Simulation summary

Calculations on the (100) surface of K$_{2}$MgCl$_{4}$ (I4/mmm) (7.4 Å film) with HSE06@PBE yield an electron affinity of 1.5 eV.
Calculations on the (11$\bar{2}$0) surface of Ga$_{2}$AlN$_{3}$ (P3m1) (4.7 Å film) with DFT (LDA) yield an electron affinity of 4.4 eV.
With PBE0@PBE, we obtain for the (11-20) surface of MgZnO2 (P3m1) (8.2 Å film) an electron affinity of 2.9 eV.
With DFT-PBEsol, we obtain for the (010) surface of In$_{2}$Ga$_{2}$P$_{3}$Bi (Cm) (8.2 Å film) an electron affinity of 3.8 eV.
Calculations on the (0001) surface of low quartz (SiO$_{2}$) (7.4 Å film) with PW91 yield an electron affinity of 4.5 eV. As measured, SiO2 (amorphous) has an electron affinity of 0.9 eV (300 K, approximate).
Calculations on the (100) surface of IrSbS (Pmn2$_{1}$) (3.8 Å film) with revPBE yield an electron affinity of 4.3 eV.
With hybrid DFT (HSE06), we obtain for the (010) surface of Na$_{3}$In$_{2}$CoO$_{6}$ (C2/m) (14.1 Å film) an electron affinity of 2.7 eV.
With DFT-PBEsol, we obtain for the (11-20) surface of YScAlN3 (P3m1) (9.5 Å film) an electron affinity of 2.3 eV.
Calculations on the (11$\bar{2}$0) surface of InAlSb$_{2}$ (P3m1) (4.5 Å film) with SCAN yield an electron affinity of 3.7 eV.
Calculations on the (010) surface of Nb2O5 (Pmmn) (12.8 Å film) with DFT (r2SCAN) yield an electron affinity of 4.4 eV. In experiments on Nb2O5 (phase not stated), the electron affinity is 4.25 eV.
With PBE+D3(BJ), we obtain for a nanosheet of ZrSSe (P$\bar{3}$m1) (2 layers) an electron affinity of 5.7 eV.
Calculations on the (010) surface of Cu$_{2}$ClBr (Pmc2$_{1}$) (19.9 Å film) with DFT-PBE yield an electron affinity of 4.1 eV.
Calculations on the (11$\bar{2}$0) surface of YAlN$_{2}$ (P3m1) (5.2 Å film) with DFT-PBE yield an electron affinity of 2.3 eV.
Calculations on a nanosheet of 3R-MoS$_{2}$ (1 layer) with HSE06@PBE yield an electron affinity of 3.7 eV. As measured, MoS2 (P63/mmc) has an electron affinity of 4 eV.
With DFT-PBEsol, we obtain for the (11$\bar{2}$0) surface of Ga$_{3}$P$_{2}$As (P3m1) (5.9 Å film) an electron affinity of 4.9 eV.
Calculations on a nanosheet of alpha-GeSe (4 layers) with PBE0@PBE yield an electron affinity of 3.2 eV. In experiments on GeSe (Pnma), the electron affinity is 4.27 eV (ionisation energy less the band gap).
With HSE06@PBE, we obtain for the (010) surface of cotunnite-type BaF$_{2}$ (8.2 Å film) an electron affinity of 0.9 eV.
Calculations on the (010) surface of Ga4AlAs5 (Cm) (6.0 Å film) with HSE06@PBE yield an electron affinity of 4.6 eV.
Calculations on the (11-20) surface of KO3Br (R3m) (8.9 Å film) with PBE+D4 yield an electron affinity of 2.7 eV.
Calculations on a nanosheet of CdCl$_{2}$ (R$\bar{3}$m) (4 layers) with DFT (LDA) yield an electron affinity of 4.8 eV.
Calculations on the (11$\bar{2}$0) surface of Cd$_{2}$SSe (R3m) (6.4 Å film) with DFT-PBE yield an electron affinity of 4.2 eV.
With hybrid DFT (HSE06), we obtain for a sheet of 2H-WSSe (P63mc) (1 layer) (remark: doubtful) an electron affinity of 4.0 eV.
With DFT-PBE, we obtain for the (100) surface of HfO2 (P42/nmc) (5.3 Å film) an electron affinity of 2.1 eV. When HfO2 (phase not stated) is measured, the electron affinity is 2.7 eV.
Calculations on a nanosheet of ScBiSb$_{2}$Te$_{6}$ with DFT (r2SCAN) (remark: doubtful) yield an electron affinity of 4.0 eV.